Benchmark for CsUO2(SeO3)Cl (P21/c)

### Volume
| source | value | notes |
|---|---|---|
| measured | 21.40 Å³/atom | 296 K, diffraction |
| r2SCAN | 22.05 Å³/atom | calculated |